TiSiP₂O [Cc] / SevenNet-0 (machine-learned potential) / cell volume per atom: 18.6 Å³ per atom
silver arsenate [P-43n] / PBE / cell volume per atom: 15.1 Å³ per atom; vs lab value: volume 14.31 Å³/atom (diffraction)
HfV₅CN₅ [P3m1], -3.6% equibiaxial strain in (0001) / RPBE / cell volume per atom: 9.1 Å³ per atom
ordered NbAs₀.₅P₀.₅ [Cm], uniaxial [001] strain of +2% / PBEsol / cell volume per atom: 16.4 Å³ per atom
Cd2SeTe [P3m1], +0.8% biaxial strain in the (0001) plane / PBE+D3(BJ) / cell volume per atom: 32.0 Å³ per atom
Pt4Ge3Si3 [P-6m2] / r2SCAN / cell volume per atom: 16.8 Å³ per atom
B2 ruthenium aluminide / MS2 / cell volume per atom: 13.2 Å³ per atom; vs lab value: volume 13.39 Å³/atom (diffraction)
TiTa [Cmmm] / PET-OMAD-S (machine-learned potential) / cell volume per atom: 17.0 Å³ per atom
δ-MoN [P63mc], +0.75% biaxial strain in the (0001) plane / LDA / cell volume per atom: 9.8 Å³ per atom; vs lab value: unstrained MoN (P63mc): volume 10.01 Å³/atom (diffraction)
4H-Ge [P63/mmc] / LDA / cell volume per atom: 22.3 Å³ per atom; vs lab value: Ge (Fd-3m): volume 22.64 Å³/atom (298 K, diffraction)
monoclinic Li₂MnO₃ / LDA / cell volume per atom: 7.8 Å³ per atom; vs lab value: volume 8.24 Å³/atom (diffraction)
hydrogen sulfide [P4₂nm] / MACE-MPA-0+D3(BJ) (machine-learned potential) / cell volume per atom: 14.3 Å³ per atom; vs lab value: H2S (P42): volume 15.50 Å³/atom (diffraction)
AlBN₂ [P-4m2], -1% equibiaxial strain in (110) / MACE-MPA-0 (machine-learned potential) / cell volume per atom: 8.1 Å³ per atom
VNbO₄ [Cmmm], -1.6% equibiaxial strain in (001) / PBEsol / cell volume per atom: 10.6 Å³ per atom
TiSnS₄ [Imma], pressurized to 4 GPa / PBEsol / cell volume per atom: 19.5 Å³ per atom
In₄Te₂SeS [P3m1], +3% equibiaxial strain in (0001) / PBE+D3(BJ) / cell volume per atom: 32.7 Å³ per atom
hcp ruthenium / r2SCAN / cell volume per atom: 13.5 Å³ per atom; vs lab value: volume 13.55 Å³/atom (diffraction)
PbSnTe2 [P4/mmm] / PBEsol / cell volume per atom: 32.3 Å³ per atom
Nb2GeC [P3m1] / SevenNet-l3i5 (machine-learned potential) / cell volume per atom: 17.1 Å³ per atom
ZrHfMo4N6 [P-3m1] / PBE / cell volume per atom: 10.8 Å³ per atom
ZrSiGe2 [Amm2] / PBE / cell volume per atom: 21.0 Å³ per atom
BaSr₂Ti₃O₉ [P4/mmm], uniaxial [110] strain of -1.5% / rigid-ion Morse (force field) / cell volume per atom: 12.2 Å³ per atom
ordered Mg₀.₇₅Zn₀.₂₅O [Cmmm] / SevenNet-l3i5+D3(BJ) (machine-learned potential) / cell volume per atom: 9.5 Å³ per atom
VMoSe₂ [P-3m1] / PBE (remark: doubtful) / cell volume per atom: 16.3 Å³ per atom
Hf₂ZrTiN₄ [Cm], -3% equibiaxial strain in (001) / LDA / cell volume per atom: 10.4 Å³ per atom
HfTiNbN3 [P3m1], -0.8% biaxial strain in the (0001) plane / PET-MAD-S 1.6 (machine-learned potential) / cell volume per atom: 10.6 Å³ per atom
TiNb₄C₂N₃ [R-3m] / PET-MAD-S 1.6 (machine-learned potential) / cell volume per atom: 10.8 Å³ per atom
Heusler LiNi₂Sn, -1% equibiaxial strain in (110) / PET-OMAD-S (machine-learned potential) / cell volume per atom: 12.8 Å³ per atom; vs lab value: unstrained LiNi2Sn (Fm-3m): volume 13.25 Å³/atom (diffraction)
GeSi3C3Sn [P3m1], at 1 GPa / GFN1-xTB (tight binding) / cell volume per atom: 14.0 Å³ per atom
Ge₂SbGaTe₅ [P3m1] / rVV10 / cell volume per atom: 30.4 Å³ per atom
HgZnSeTe [R3m], +2.4% biaxial strain in the (0001) plane / PBE / cell volume per atom: 30.9 Å³ per atom
K2As2SnS6 [P-3] / PET-OMat-S (machine-learned potential) / cell volume per atom: 26.8 Å³ per atom; vs lab value: volume 25.59 Å³/atom (293 K, diffraction)